We ran HSE06 on SrFe2As2 [I4/mmm, no. 139] and found that its lattice parameter a is 3.993 Å and its unit cell dimension c is 13.010 Å. Measurements on it find a = 3.929, c = 12.317 Å (ThCr2Si2 type, single crystal, 250 K, single-crystal x-ray diffraction).

When euclase (BeAlSiO4(OH)) is calculated with r2SCAN+D4, the lattice parameter a is 4.620 Å, the b lattice parameter is 14.279 Å, the unit cell dimension c is 4.766 Å and the interaxial angle β is 100.22 degrees. Experimentally, it has c = 4.633 Å (euclase, monoclinic, single crystal, 300 K, P21/a setting, single-crystal XRD, on the paper's own axes).

When zircon-type EuVO4 is calculated with optB86b-vdW, the lattice parameter a is 7.271 Å and the unit cell dimension c is 6.387 Å. In experiments on EuVO4 (I41/amd), a = 7.21, c = 6.36 Å (powder XRD).

When Cs2Cd3Te4 [Ibam, no. 72] is calculated with r2SCANh, the lattice parameter a is 6.813 Å, the b lattice parameter is 13.266 Å and the unit cell dimension c is 15.678 Å. In the lab, it shows a = 6.667, b = 13.01, c = 15.39 Å (diffraction, on the paper's own axes).

We ran r2SCAN on tetragonal Mn2Sb and found that its lattice parameter a is 4.177 Å and its unit cell dimension c is 6.503 Å. Experimentally, Mn2Sb (P4/nmm) has a = 4.08, c = 6.56 Å (Cu2Sb type).

We ran BEEF-vdW on half-Heusler ZrCoSb [F-43m, no. 216] and found that its lattice parameter a is 6.115 Å. As measured, ZrCoSb (F-43m) has a = 6.074 Å (300 K, powder XRD).

When Tl2CeP2S7 [P21/c, no. 14] is calculated with MS2, the lattice parameter a is 9.468 Å, the b lattice parameter is 6.770 Å, the unit cell dimension c is 20.741 Å and the interaxial angle β is 108.74 degrees.

We ran B3LYP on ZrGeTe4 [Cmc21] (remark: it relaxed far from the starting structure) and found that its lattice parameter a is 4.097 Å, its b lattice parameter is 30.161 Å and its unit cell dimension c is 11.349 Å. Measurements on ZrGeTe4 (Cmc21) find a = 3.986, b = 15.95, c = 11.021 Å (orthorhombic layered, single crystal XRD, on the paper's own axes).

We ran RPBE on Ru2VGe [Fm-3m, no. 225] and found that its lattice parameter a is 6.061 Å.

When α-BiB3O6 [C2] is calculated with LAK, the lattice parameter a is 7.113 Å, the b lattice parameter is 5.095 Å, the unit cell dimension c is 6.583 Å and the interaxial angle β is 105.66 degrees. When it is measured, a = 7.116, b = 4.993, c = 6.508 Å (monoclinic, crystal structure from earlier work, on the paper's own axes).

We ran BLYP on B4C [Cm, no. 8] and found that its lattice parameter a is 8.816 Å, its b lattice parameter is 5.641 Å, its unit cell dimension c is 5.093 Å and its interaxial angle β is 118.94 degrees.

We ran optB88-vdW on zircon-type ScPO4 [I41/amd, no. 141] and found that its lattice parameter a is 6.607 Å and its unit cell dimension c is 5.829 Å. When it is measured, a = 6.578, c = 5.796 Å (tetragonal).

When Dy2S3 [Pnma] is calculated with HSE06+D3, the lattice parameter a is 7.154 Å, the b lattice parameter is 3.824 Å and the unit cell dimension c is 14.902 Å. As measured, it has a = 10.609, b = 3.864, c = 10.429 Å (diffraction, on the paper's own axes).

When MnAl2O4 spinel is calculated with PBE+U, the lattice parameter a is 8.302 Å. As measured, it has a = 8.242 Å (partly inverse spinel, inversion parameter 0.15).

We ran B3LYP on Ag3PO4 [P-43n] and found that its lattice parameter a is 6.140 Å. In the lab, it shows a = 6.01 Å (H2_1, diffraction).

When CaAlSiN3 [Cc, no. 9] is calculated with PBE0, the lattice parameter a is 9.847 Å, the b lattice parameter is 5.646 Å, the unit cell dimension c is 5.033 Å and the interaxial angle β is 90.11 degrees.